Calculated properties

DFT-LDA predicts that Rb2VF4 (space group I4/mmm) (-0.5% biaxial strain in the (001) plane) has a magnetization M of 0.00 μ_B/atom.

HSE gives MoMgO4 (space group #15) a calculated energy gap of 4.49 eV. When MoMgO4 (C2/m) is measured, the band gap is 4.97 eV (single crystal, optical absorption edge).

HSE gives Co4Rh (space group I4/m) (+1% biaxial strain in the (001) plane) a magnetization M of 1.77 μ_B/atom.

GGA-PBEsol gives LaTeF (space group #187) a hole effective mass (harmonic mean over directions) of 0.317 mₑ, a G_VRH of 40.66 GPa, a polycrystalline Young's modulus (Hill) of 103.6 GPa, a relative energy vs. the P63/mmc polymorph of -11.48 meV/atom and a ν (Hill average) of 0.274.

TM gives Ga2AuZr (space group #123) a ΔH_f of -0.59 eV per atom.

r²SCAN predicts that Ga2SiTe (space group #122) (ε = +2% along [001], all other strain components zero) (remark: doubtful) has an ε_s of 15.0.

HSE predicts that InCuZr6 (space group #200) has a ν (Hill average) of 0.267, a longitudinal sound speed in the polycrystalline material of 4.900 km/s, a polycrystalline transverse sound velocity of 2.764 km/s and a Debye characteristic temperature from elastic data of 330.2 K.

vdW-DF-cx gives Co2ZrCa (space group #123) a magnetization M of 0.12 μ_B/atom.

rMS-RPBEl gives Sc2Cu2GeSn (space group #156) a ΔH_f of -0.62 eV per atom.

optB88-vdW gives FeGa2S4 (space group P-42m) (on the lattice of FeGa2Se4) a magnetization M of 0.57 μ_B/atom.

Stillinger-Weber (force field) predicts that Zn7CdSe2Te6 (space group #25) (+1.6% (010) biaxial strain) has a strain energy per atom of 4.057 meV/atom and a half-trace of the in-plane stress tensor (compression negative) of 1.464 GPa.

rVV10 predicts that PtTiNbSe6 (space group #156) has a near-Fermi-level density of states (DOS, window half-width ≈ 0.2 eV) of 0.441 states/eV per atom, a G_VRH of 23.82 GPa, a polycrystalline Young's modulus (Hill) of 60.08 GPa, an elastic tensor component C11 of 117.4 GPa, an elastic tensor component C12 of 33.47 GPa and an elastic tensor component C13 of 21.93 GPa.